Simulation summary

According to WC, Fe₈Al₃ in No. 166 (FM) has a net magnetization of 1.6 μ_B/atom. According to DFT-HSE06, BaMnSb₂O₈ in No. 12 has a net magnetization of 0.2 μ_B/atom. At the BEEF-vdW level, Pt7Ni in Fm-3m (spins ferromagnetic) shows a net magnetization of 0.3 μ_B/atom. When CoFe (Pm-3m) is measured, the saturation moment per atom is 2.42 μB (magnetization). At the DFT (LDA) level, B2 CoFe in No. 221 shows a net magnetization of 2.2 μ_B/atom. At the SCAN level, TaTi₂ in No. 227 shows a net magnetization of 0.7 μ_B/atom. At the mBJ level, RbCuMnTe₂ in No. 119 shows a net magnetization of 1.0 μ_B/atom. According to DFT-r2SCAN, TaCo4Cu in F-43m (+4.5% biaxial strain in the (001) plane, other dimensions held) (remark: doubtful) has a net magnetization of 1.0 μ_B/atom. At the SCAN level, NiCO3 in R-3c (-1% uniaxial strain along [1-100]) (remark: not the ground state) shows a net magnetization of 0.4 μ_B/atom. According to HSE12, CoAu₂Ni₂ in No. 107 has a net magnetization of 0.8 μ_B/atom. At the PBE0-1/3 level, FePb₂TaO₆ in No. 87 (remark: not the ground state) shows a net magnetization of 0.5 μ_B/atom. At the DFT-r2SCAN level, PbMn₂STe₂ in No. 44 (remark: not the ground state) shows a net magnetization of 1.7 μ_B/atom. At the AM05 level, L12 VPd₃ (+1% (001) biaxial strain) shows a net magnetization of 0.3 μ_B/atom. At the DFT-r2SCAN level, Ti3MoRu3Co in P4mm (+2% biaxial strain in the (100) plane) shows a net magnetization of 0.3 μ_B/atom. At the WC level, Lu2IrCo in P4/mmm shows a net magnetization of 0.1 μ_B/atom. At the vdW-DF-cx level, Co4Cu3 in I4/mmm (-3% uniaxial strain along [100]) shows a net magnetization of 0.8 μ_B/atom. At the DFT (LDA) level, Sc₂MnMoO₆ in No. 146 (remark: doubtful: the run may have ended in a false, metastable or unconverged electronic or spin state) shows a net magnetization of 0.6 μ_B/atom. According to DFT-PBEsol, Fe₂WCSn in No. 123 (with the lattice vectors of Fe₂CrCSn) has a net magnetization of 0.6 μ_B/atom. According to DFT-PBEsol, Ca₃NiTiO₆ in No. 167 has a net magnetization of 0.2 μ_B/atom. According to DFT-r2SCAN, Fe5Pt3 in C2/m has a net magnetization of 2.0 μ_B/atom. According to LDA+SOC, Mn2Zr2CSi2 in I4/mmm has a net magnetization of 0.2 μ_B/atom. At the r2SCAN+rVV10 level, RhNi₇ in No. 225 shows a net magnetization of 0.8 μ_B/atom. At the LDA+U+SOC level, GdPtSi in No. 109 shows a net magnetization of 2.4 μ_B/atom. At the MGGAC level, Nb3Co8Pt in P3m1 shows a net magnetization of 1.2 μ_B/atom. At the DFT-PBEsol level, CaScMn2Ge2 in P-3m1 shows a net magnetization of 1.0 μ_B/atom.